Computed values

## VZrS2Se2 (P-3m1), +1.5% biaxial strain in the (0001) plane
PBE results
DOS within ~0.2 eV of E_F: 0.461 states/eV per atom
electron spin polarization in an energy window around E_F: 71.88 %
largest local spin magnetic moment μ_spin: 1.368 μ_B

## Ga4Ge (R-3m)
MACE-MPA-0 (machine-learned potential) results
lowest optical phonon frequency at Γ (imaginary shown as negative): -56.89 cm⁻¹

## AlBN2 (Imm2), uniaxial [010] strain of +0.8%
r2SCAN+D3(BJ) results
calculated band-gap energy: 2.91 eV

## Mo2CoNiP2 (P-62m), biaxial ε_∥ = +0.5%, (0001) plane
PBE results
DOS within ~0.4 eV of E_F: 0.661 states/eV per atom
strain energy E_s: 0.786 meV/atom
average of the two in-plane principal stresses (tension taken as positive): 2.126 GPa

## NiAl2 (Immm)
PBE results
maximum distance from Ni to its first-shell neighbors: 2.730 angstrom

## AuAgGa4 (Pmn21)
PET-OMat-S (machine-learned potential) results
cell volume per atom: 18.8 Å³/atom

## Cr2HfTiN4 (P2/m)
revPBE results
remark: doubtful
DOS within ~0.2 eV of E_F: 0.257 states/eV per atom
electron spin polarization in an energy window around E_F: -65.23 %
largest local spin magnetic moment μ_spin: 2.416 μ_B

## CdMg3Te4 (P-4m2)
LDA results
remark: doubtful: it includes the strain energy of another functional's geometry
heat of formation: -0.71 eV per atom

## ilmenite NaSbO3 (R-3), biaxial ε_∥ = -1.2%, (0001) plane
PET-OMAD-S (machine-learned potential) results
cell volume per atom: 13.0 Å³/atom
lab value: unstrained NaSbO3 (R-3): volume = 12.92 Å³/atom (diffraction)

## monoclinic HfO2 (P21/c), biaxial ε_∥ = -2%, (001) plane
PBEsol results
calculated minimum direct band gap: 4.111 eV
lab value: unstrained HfO2 (monoclinic, P21/c): smallest direct gap = 5.61 eV (powder, 300 K, diffuse reflectance)

## Si3Sb4 (P63/m)
RPBE results
DOS within ~0.4 eV of E_F: 0.318 states/eV per atom

## Ge9SnSi2 (Cm), +1.5% uniaxial strain along [010]
r²SCAN results
lattice parameter a: 14.95 angstrom
unit-cell edge length b: 4.077 angstrom
length of lattice vector c: 9.603 angstrom
density: 4.896 g/cm³
mean nearest-neighbour (NN) spacing: 2.447 angstrom
smallest first-neighbour distance of tin: 2.583 angstrom